First-principles data

According to SCAN, a substitutional Ge impurity at the Al site (site 3 of 3) in trigonal CoAg2Al3 (space group P3m1) (on 1 of 12 sublattice sites) has a DOS within ~0.4 eV of EF of 0.391 states/eV per atom, a spin polarization near EF of -21.56 %, a cell spin magnetic moment of 3.933 μB and a highest spin magnetic moment among all atomic sites of 1.202 μB. At the DFT-PBE level, alpha-quartz SiO2 (space group P3121) shows an enthalpy of formation of -2.80 eV per atom. In experiments on it, the formation enthalpy is -910.6 kJ/mol (298.15 K, CODATA key value). At the DFT-r2SCAN level, the (001) face of orthorhombic CaAg (space group Cmcm) (13.7 Å thick) shows a work function φ of 3.02 eV. At the DFT (LDA) level, the (110) face of tetragonal ordered Zr0.5Hf0.5N (space group P4/mmm) (4.5 Å thick) (remark: doubtful: it includes the strain energy of another functional's geometry) shows a surface energy σ of 2.01 J m⁻². At the DFT-PBE level, the (101) face of tetragonal ZnIn2 (space group I4/mcm) (6.5 Å thick) shows an average nearest-neighbor distance of 2.872 Å, a vertical distance between the film's topmost and bottommost nuclei of 5.294 Å and a shortest interatomic distance of 2.701 Å. According to DFT-PBE, a substitutional Ge impurity at the Si site in Ti3C2Si MAX phase (on 1 of 8 sublattice sites) has a DOS within ~0.4 eV of EF of 0.309 states/eV per atom. According to DFT-PBEsol, the (001) face of tetragonal Hf2Au (space group I4/mmm) (5.8 Å thick) has a surface energy σ of 2.87 J m⁻². According to DFT-PBEsol, monoclinic ordered RuGe0.5Si0.5 (space group P21) has a calculated Eg^dir of 0.281 eV. Experimentally, RuGe0.5Si0.5 (alloy, P213) has a band gap of 0.2 eV (electrical transport). At the MACE-MPA-0 (machine-learned potential) level, the (100) surface of Tl2CdGeTe4 (space group I-42m) (8.3 Å film) shows a surface energy σ of 0.07 J m⁻². According to PET-MAD-S 1.6+D3(BJ) (machine-learned potential), Mo4S5TeSe2 (space group Pm) has a Voigt–Reuss–Hill shear modulus of 32.69 GPa, a VRH Young's modulus of 79.37 GPa, a highest phonon frequency at q = 0 for the cell used in the calculation of 426.3 cm-1, an alloy formation enthalpy from the Pm parent compounds Mo4S5Se3 and Mo4S5Te3 of -0.730 meV per atom and a VRH Poisson's ratio of 0.214. At the DFT-PBEsol level, Cu3Au-type PdCu3 shows a V/N of 12.2 Å³ per atom. Measurements on PdCu3 (Pm-3m) find a volume of 12.56 Å³/atom (diffraction). According to GFN1-xTB (tight binding), orthorhombic Al12P10SbAs (space group Amm2) has a V/N of 21.7 Å³ per atom. According to PET-OMat-S (machine-learned potential), RuPdSi4 (space group R-3m) (remark: without LO-TO splitting) has a highest Γ-point phonon frequency of 340 cm-1. According to rev-vdW-DF2, hexagonal Ge2Sb2Te5 has a lattice parameter a of 4.276 Å and a unit-cell parameter c of 17.14 Å. Measurements on it find a = 4.22, c = 17.17 Å (HCP). At the PET-OMAD-S (machine-learned potential) level, hexagonal TaP (space group P-6m2) shows an enthalpy of formation of -1.02 eV per atom. At the DFT-PBEsol level, a substitutional Te impurity at the I site (11-fold site) in Fe2P-type BaI2 (Te doping level: 5.56%) shows a lattice parameter a of 9.099 Å, a unit-cell parameter c of 5.042 Å, a mean distance between the dopant and its 11 nearest neighbours of 3.898 Å and a relative change in volume per atom of -0.188 %.